Computed values

Crystal  Space group  System  Method  Result
Ba16HfZr12Ti3O48  I4mm, No. 107  -  r²SCANh  calculated band gap with spin-orbit coupling 4.01 eV; density 6.34 g/cm³; energy above competing phases 7 meV/atom
Lu2W3O12  Pbcn, No. 60  -  an estimate of Ce³⁺'s light (r²SCAN+U ΔSCF and a learned potential's force constants)  estimated Stokes shift of Ce³⁺ 0.71 eV; estimated width of each of Ce³⁺'s two emission bands at 300 K 379 meV
chalcopyrite CuAlSe2  I-42d, No. 122  elements: metals  r²SCAN  energy of the cheapest swap of two unlike atoms 1.25 eV
Mg3V2O8  C2/m  -  r²SCAN  formation energy -2.72 eV/atom
MoSeS  P-3m1, No. 164  -  r²SCAN  electronic permittivity by r2SCAN 12.34
BaPt5  P6/mmm, No. 191  -  r²SCAN+rVV10  net magnetic moment 0.00 μB/atom
Eu2Ge  Pnma  (001) surface  RPBE  adsorption energy of N by RPBE -0.61 eV
ScHfOs2(210) surface  Fm-3m, No. 225  -  r²SCAN  surface energy 2.83 J/m2
Nb2C  P-3m1, No. 164  F interstitial defect  GGA-PBEsol  binding energy of one added F atom 1.67 eV; volume that one added F atom takes up 9.8 Å³; change of the cell's net moment with one F atom added 0.00 μB
MgHf5N5(101) surface  C2/m, No. 12  -  r²SCAN  work function 2.66 eV
Cd2SnGeP4  I-4  -  r²SCANh  volume 23.8 Å³/atom
Zr5Hg3(301) surface  I4/mcm, No. 140  -  r²SCAN  surface energy 1.60 J/m2